{"compound": "RuGe₂", "space_group": "C2/m", "system": "at 5 GPa", "method": "r2SCAN meta-GGA", "remark": "doubtful: the average over energy may be far from the value at the Fermi level itself, and can even change the other way", "density of states within about 0.2 eV of the Fermi energy [states/eV per atom]": 0.170}
{"compound": "AgPtCd₂", "space_group": "P4/mmm", "method": "GGA-PBEsol", "remark": "without LO-TO splitting", "highest Γ-point phonon frequency [1/cm]": 174}
{"compound": "CdHgZn2S4", "space_group": "P-42m", "method": "r2SCAN meta-GGA", "min. optical phonon freq. at Γ (imag. as negative) [1/cm]": 41.38}
{"compound": "LiTa₂", "space_group": "P2₁/m", "system": "at 10 GPa", "method": "CHGNet 0.3.0 (machine-learned potential)", "remark": "doubtful: it relaxed to a cell whose proportions differ from the given one's by over 8%", "atomic volume [Å³ per atom]": 16.1}
{"compound": "GeSn₆C", "space_group": "P3m1", "system": "+2.4% biaxial strain in the (0001) plane", "method": "GFN1-xTB (tight binding)", "energy relative to the unstrained structure [meV per atom]": 7.998, "mean in-plane stress σ∥ (positive = tensile) [GPa]": 2.088}
{"compound": "Sb₄Se₄BrCl₃", "space_group": "Cm", "method": "r2SCAN+D3(BJ)", "hole effective mass (harmonic mean over directions) [m0]": 0.937, "largest normal-mode wavenumber at the simulation cell's Brillouin-zone center [1/cm]": 235.9, "ΔE_mix vs. P63mc SbSeCl and P63mc SbSeBr [meV per atom]": 0.809}
{"compound": "GaRuMg", "space_group": "Pmmm", "system": "+1.6% biaxial strain in the (100) plane", "method": "r2SCAN+rVV10", "density of states within about 0.2 eV of the Fermi energy [states/eV per atom]": 0.641, "average Fermi velocity [10⁵ m/s]": 4.368, "energy relative to the unstrained structure [meV per atom]": 3.530, "mean in-plane stress σ∥ (positive = tensile) [GPa]": 1.807}
{"compound": "NbZrAs", "space_group": "I4/mmm", "system": "-1.6% biaxial strain in the (001) plane", "method": "HISS", "remark": "doubtful", "energy relative to the unstrained structure [meV per atom]": 10.34}
{"compound": "Sr3Hf3Sb2P4", "space_group": "P-1", "method": "r2SCAN meta-GGA", "density of states within about 0.4 eV of the Fermi energy [states/eV per atom]": 0.164}
{"compound": "Ca2AsPS6", "space_group": "R3", "system": "+1% biaxial strain in the (0001) plane, other dimensions held", "method": "rVV10", "min. optical phonon freq. at Γ (imag. as negative) [1/cm]": 41.18}
{"compound": "Zn₃HgSe₃Te", "space_group": "P3m1", "method": "GGA-PBEsol", "min. optical phonon freq. at Γ (imag. as negative) [1/cm]": 19.49}
{"compound": "Ba2Ni3Ga", "space_group": "Pmm2", "method": "HSE06 hybrid DFT", "remark": "without LO-TO splitting", "highest Γ-point phonon frequency [1/cm]": 227}
{"compound": "TlBaSe₆I", "space_group": "P6̄m2", "method": "HSE06 hybrid DFT", "heat of formation [eV per atom]": -0.48}
{"compound": "TiZrSe₆", "space_group": "Pm", "method": "rVV10", "bulk modulus K [GPa]": 36}
{"compound": "Hg₄MgSeTe₄", "space_group": "Imm2", "system": "at 2 GPa", "method": "LC-ωPBE", "calculated band-gap energy [eV]": 4.80}
{"compound": "WMoTe₄", "space_group": "Pmm2", "method": "rev-vdW-DF2", "atomic volume [Å³ per atom]": 29.1}
{"compound": "PbHgS₂", "space_group": "P4̄m2", "system": "at 1 GPa", "method": "PET-OMAD-S (machine-learned potential)", "remark": "without LO-TO splitting", "highest Γ-point phonon frequency [1/cm]": 253}
{"compound": "La₃K₃S₃TeSe₂", "space_group": "Cm", "method": "MS2", "remark": "doubtful", "electron effective mass [m0]": 0.69}
{"compound": "Al₃ScC₃", "space_group": "P6₃/mmc", "method": "SCAN", "remark": "doubtful: it includes the strain energy of another functional's geometry", "heat of formation [eV per atom]": -0.53}
{"compound": "Mg2In2Br5Cl", "space_group": "I4/mmm", "method": "GGA-PBEsol", "remark": "doubtful", "electron effective mass [m0]": 0.33}
{"compound": "InNaS₂", "space_group": "P3̄m1", "method": "PET-MAD-S 1.6 (machine-learned potential)", "atomic volume [Å³ per atom]": 21.2, "expt.": "InNaS2 (R-3m): volume = 20.76 Å³/atom (diffraction)"}
{"compound": "ZnMgS₂", "space_group": "Pna2₁", "system": "+1% biaxial strain in the (001) plane", "method": "r2SCAN meta-GGA", "atomic volume [Å³ per atom]": 21.4}
{"compound": "HgBeGeTe₄", "space_group": "I4̄", "method": "GGA-PBEsol", "atomic volume [Å³ per atom]": 29.3}
{"compound": "RuLiCl₆", "space_group": "P1̄", "method": "PET-OMat-S (machine-learned potential)", "bulk modulus K [GPa]": 13}
{"compound": "Sc₃GaN₃As", "space_group": "P3m1", "method": "HSE06 hybrid DFT", "atomic volume [Å³ per atom]": 16.1}
{"compound": "Hf3Ru6In2Ga", "space_group": "Immm", "method": "r2SCAN+SOC", "heat of formation [eV per atom]": -0.54}
{"compound": "AlScN₂", "space_group": "P4/nmm", "system": "at 1.5 GPa", "method": "r2SCAN meta-GGA", "calculated direct gap Eg,dir [eV]": 0.624}
{"compound": "Sn₃Fe₂Mn", "space_group": "Cmmm", "method": "r2SCAN meta-GGA", "magnetization M [μ_B/atom]": 1.27}
{"compound": "Ir₂Cu", "space_group": "P3̄m1", "method": "HSE06 hybrid DFT", "bulk modulus K [GPa]": 283}
{"compound": "Ga₂Pd", "space_group": "Fm3̄m", "method": "PET-OMAD-S (machine-learned potential)", "bulk modulus K [GPa]": 105}
{"compound": "Ga₃InTe₃S", "space_group": "P3m1", "system": "+2% biaxial strain in the (0001) plane", "method": "HSE06+D3", "atomic volume [Å³ per atom]": 30.8}
{"compound": "NaAg3Br3I", "space_group": "Cm", "method": "r2SCAN meta-GGA", "mean interatomic distance between silver and its 4 nearest neighbouring atoms [Å]": 2.744, "mean interatomic distance between sodium and its 4 nearest neighbouring atoms [Å]": 2.889}